evGW0@r2SCAN gives GaAlN2 in R3m (at 6 GPa) a calculated Eg of 4.72 eV.

hybrid DFT (HSE06) predicts that defect zinc-blende Si3P4 ((110) plane strained biaxially by -1.5%) has a calculated Eg of 0.88 eV.

SOGGA predicts that 27R-SiC (uniaxial ε_[1-100] = +3%, ε⊥ = 0) has a calculated Eg of 1.62 eV. In the lab, unstrained SiC (α, P63mc) shows a band gap of 2.9 eV (indirect, approximate).

hybrid DFT (HSE06) predicts that Nb2W3C2N3 in P3m1 has a calculated Eg of 0.00 eV.

hybrid DFT (HSE06) predicts that HfZnAl2 in I4/mmm (on the lattice of TaZnAl2) has a calculated Eg of 0.00 eV.

r2SCAN+rVV10 gives InAlSb2 in P3m1, #156 ((0001) plane strained biaxially by -0.75%) a calculated Eg of 0.90 eV.

HSE06@PBE gives K4CdAs2 in R-3m, #166 (pressurized to 6 GPa) a calculated Eg of 1.68 eV.

DFT (PBEsol) predicts that Ba2Y2Ag2S4TeSe in Amm2, #38 has a calculated Eg of 1.00 eV.

HSEsol+SOC gives TaRh2 in Cmmm, #65 (under biaxial strain of +1.6% in the (001) plane, other dimensions fixed) a calculated Eg of 0.00 eV.

DFT (LDA) predicts that Ti5Sn in Cmmm, #65 has a calculated Eg of 0.00 eV.

hybrid DFT (HSE06) predicts that Ga5P3Se3 in Pmm2, #25 has a calculated Eg of 1.62 eV.

DFT (LDA) predicts that 2H-GaAs ((11-20) plane strained biaxially by +1.5%) has a calculated Eg of 0.20 eV. Experimentally, unstrained GaAs (phase not stated) has a band gap of 1.43 eV (E0 gap).

TASK gives half-Heusler LiCaP in F-43m, #216 a calculated Eg of 2.98 eV.

hybrid DFT (HSE06) predicts that AlHfZn4 in P6/mmm has a calculated Eg of 0.00 eV.

DFT (LDA) gives CdAg5 in P4/mmm, #123 a calculated Eg of 0.00 eV.

DFT (r2SCAN) gives Mg3Zn3S2Te3Se in Cm, #8 (uniaxial strain ∥ [010]: -2%) a calculated Eg of 1.91 eV.

DD-RSH-CAM predicts that InAl4Sb3As2 in I-4m2 has a calculated Eg of 1.58 eV.

hybrid DFT (HSE06) gives Ta3Mn3Ir3Al2Tl in Imm2, #44 ((001) plane strained biaxially by -0.75%) a calculated Eg of 1.00 eV.

SCAN predicts that Mg4ZnO5 in Immm has a calculated Eg of 4.01 eV.

r2SCAN+rVV10 gives Cd2Hg2ZnTe5 in R3m, #160 a calculated Eg of 0.29 eV.

revM06 predicts that CdMg3Te4 in R3m has a calculated Eg of 3.91 eV. In experiments on CdMg3Te4 (alloy, F-43m), the band gap is 2.8 eV (film).

HSE06+D3(BJ) predicts that TaWS3Te in P3m1 (+1% uniaxial strain along [1-100]) has a calculated Eg of 0.00 eV.

DFT (PBEsol) predicts that MgTiCuZn in F-43m, #216 (pressurized to 20 GPa) has a calculated Eg of 0.00 eV.

DFT (PBEsol) gives Ga2Te5 in I4/m (+2.4% biaxial strain in the (001) plane) a calculated Eg of 0.87 eV. In the lab, Ga2Te5 (I4/m) shows a smallest direct gap of 1.36 eV (film, optical absorption corrected for scattering).

r2SCAN+rVV10 gives Ir5Co3 in P4/mmm, #123 a calculated Eg of 0.00 eV.

DFT (LDA) gives BaAlGaSe4 in Ama2, #40 (uniaxial ε_[001] = +3%, ε⊥ = 0) a calculated Eg of 2.24 eV.

rev-vdW-DF2 gives WTiSe3Te in P3m1, #156 ((0001) plane strained biaxially by -4.5%) a calculated Eg of 0.00 eV.

HSE12 predicts that Ba4GeS5 in I4, #79 (pressurized to 2 GPa) has a calculated Eg of 3.10 eV.

hybrid DFT (HSE06) predicts that antiperovskite Sr3NSb in Pm-3m, #221 (under biaxial strain of -3% in the (001) plane, other dimensions fixed) has a calculated Eg of 0.74 eV. Measurements on unstrained Sr3NSb (Pm-3m) find a band gap of 1.15 eV (powder, diffuse reflectance).

PBEsol+SOC gives hexagonal WSi2 a calculated Eg of 0.00 eV. Measurements on WSi2 (hexagonal, P6222) find a band gap of 0.4 eV (film, from temperature dependence of resistivity, resistivity versus temperature).

hybrid DFT (HSE06) predicts that zinc-blende InBi has a calculated Eg of 0.00 eV.

revPBE0 predicts that ScInS3 in R3c, #161 has a calculated Eg of 3.43 eV.